Within PBEsol on HSE06 bands + SOC, GaAlN2 [P3m1] is found to have an electron mobility averaged over all directions at 300 K of 1059 cm2/V·s, a mobility of electrons within the basal plane at T = 300 K of 1140 cm2/V·s, a μ_e,∥c (300 K) of 896.5 cm2/V·s, a 300 K hole mobility μ_p, avg. over crystal directions of 40.74 cm2/V·s, a hole mobility perpendicular to the c axis at 300 K of 50.80 cm2/V·s and a hole mobility along the c axis at 300 K of 20.61 cm2/V·s. In the lab, Al0.5Ga0.5N (alloy, P63mc) shows an electron mobility of 74 cm²/(V s) (film, 4.4e+18 carriers per cm³, n-type, Si-In co-doped) and an electron mobility of 33.6 cm²/(V s) (film, doped, 1.4e+18 carriers per cm³, 295 K, Hall mobility, van der Pauw Hall effect). In the lab, Al0.5Ga0.5N (alloy, wurtzite, P63mc) shows a hole mobility of 2.7 cm²/(V s) (film, 2.2e+17 carriers per cm³, p-type, Mg-doped, on AlN/sapphire template).
Within GGA-PBEsol, WMoN [I-4m2] is found to have an average volume per atom of 11.8 Å^3/atom.
Within r²SCAN, MgLa [Pm-3m] (on the lattice of MgY) is found to have a D(E) averaged from about 0.2 eV below to about 0.2 eV above E_F of 0.873 states/eV per atom, a ⟨v_F⟩ of 4.414 10⁵ m/s, a direction-averaged Drude plasma frequency of 4.338 eV and a bulk resistivity × MFP, directional mean of 13.22 10⁻¹⁶ Ω m².
Within GGA-PBEsol, GaBP2 [P-4m2, tetragonal] is found to have a bulk modulus K of 117 GPa.
Within WC, BeZnS2 [P3m1, trigonal] (+3% uniaxial strain along [0001], other dimensions held) is found to have a conduction-band effective mass of 0.23 m_0.
CdZnSSe [R3m] was studied in GGA-PBEsol (remark: without LO-TO splitting), where its maximum zone-center phonon frequency (no LO-TO splitting) equals 277 cm^-1.
Within MACE-MPA-0 (machine-learned potential), ZrTaSi2 [P4/mmm, tetragonal] is found to have a G_VRH of 75.09 GPa, a polycrystalline Young's modulus (Hill) of 188.9 GPa, an elastic stiffness coefficient c11 of 230.5 GPa, an elastic stiffness coefficient c12 of 148.5 GPa, an elastic stiffness coefficient c13 of 10.70 GPa and an elastic stiffness coefficient c33 of 368.1 GPa.
bcc Li was studied in WC, where its average volume per atom equals 20.1 Å^3/atom. When it is measured, the volume is 21.63 Å³/atom (293 K, diffraction).
Within LDA, epsilon-Ti2N [P42/mnm] (+2.4% biaxial strain in the (001) plane) is found to have an average volume per atom of 12.3 Å^3/atom. In experiments on unstrained Ti2N (P42/mnm), the volume is 12.37 Å³/atom (diffraction).
211 MAX phase Nb2AlC (-4.5% biaxial strain in the (10-10) plane) was studied in LDA, where its calculated energy gap equals 0.00 eV. In the lab, unstrained Nb2AlC (MAX phase, P63/mmc) shows a band gap of 0 eV (a metal, no gap).
L12 ScGa3 [Pm-3m, cubic] (-0.75% biaxial strain in the (111) plane) was studied in GGA-PBE (remark: doubtful), where its ⟨v_F⟩ equals 6.296 10⁵ m/s.
Within r²SCAN, C54-TiSi2 (at 2 GPa) is found to have an average volume per atom of 13.8 Å^3/atom. Experimentally, TiSi2 (Fddd) at ambient pressure has a volume of 14.14 Å³/atom (diffraction).